platinum was studied in GFN1-xTB (tight binding), where its V/N equals 17.3 A^3/atom. Experiment gives Pt (Fm-3m) a volume of 15.09 Å³/atom (diffraction).

Within MACE-MPA-0 (machine-learned potential), potassium zinc fluoride fluoroperovskite (-0.8% uniaxial strain parallel to [001]) is found to have a V/N of 14.1 A^3/atom. Experiment gives unstrained KZnF3 (Pm-3m) a volume of 13.29 Å³/atom (diffraction).

Within DFT (r2SCAN), InAlN2 in C2/m is found to have a mean In-site bond distance (CN = 6) of 2.251 angstrom.

Within MS2, NiZnSn₂ in P-3m1 (-1.5% biaxial strain parallel to (11-20)) is found to have a near-Fermi-level density of states (DOS, window half-width ≈ 0.2 eV) of 0.362 states/eV per atom and a Fermi-surface average of vF of 9.317 10⁵ m/s.

KNa₂BN₂ in I4/mmm was studied in PET-OMat-S (machine-learned potential), where its C44 equals 1.37 GPa.

Within GLLB-SC, tin tetrachloride in P2/c is found to have a calculated energy band gap of 4.46 eV.

Within AM05, ScVCd in I4mm is found to have a near-Fermi-level density of states (DOS, window half-width ≈ 0.2 eV) of 0.771 states/eV per atom and a Fermi-surface average of vF of 2.517 10⁵ m/s.

Within DFT (r2SCAN), alpha-NbPd₃ (-2.4% biaxial strain parallel to (100)) is found to have a near-Fermi-level density of states (DOS, window half-width ≈ 0.2 eV) of 0.449 states/eV per atom, a Fermi-surface average of vF of 4.741 10⁵ m/s, an energy relative to the unstrained structure of 15.29 meV per atom and an average in-plane stress (tensile positive) of -6.926 GPa.

Within DFT (PBEsol), Ag₂CuSn in Pm is found to have a near-Fermi-level density of states (DOS, window half-width ≈ 0.2 eV) of 0.272 states/eV per atom.

Within PBE+D3, β-Si3N4 in P63/m (+2.25% biaxial strain in the (11-20) plane) is found to have a calculated energy band gap of 3.87 eV. Experiment gives unstrained Si3N4 (amorphous) a band gap of 5.0 eV (approximate value).

Within DFT (PBEsol), GaAlO₃ in Cm (-2% biaxial strain parallel to (001)) is found to have a distance from oxygen to the furthest atom in its first coordination sphere of 2.050 angstrom and a strain component in the direction normal to (001) of 1.318 %.

Within DFT (PBE), TaRu₂Al in P4/mmm (sheared by +3.6% between the [100] and [001] axes) is found to have a calculated energy band gap of 0.00 eV.

Within HSE06@PBE, Ge₃SiO₈ in Cmmm (+3% biaxial strain parallel to (001)) is found to have a calculated direct gap Eg,dir of 3.851 eV.

Within DFT (PBE), a sheet of NbSe2 (-1.2% biaxial strain in its plane) is found to have a minimum optical phonon frequency ω_min at the Γ point (imaginary modes negative) of 126.5 cm⁻¹.

Mg4ZnO5 in I4/m (+1% biaxial strain in the (001) plane) was studied in rigid-ion Morse (force field), where its energy relative to the unstrained structure equals 1.846 meV per atom and its average in-plane stress (tensile positive) equals 3.059 GPa.

Mg₈S₄Te₃Se in P3m1 was studied in DFT (PBE), where its V/N equals 27.4 A^3/atom.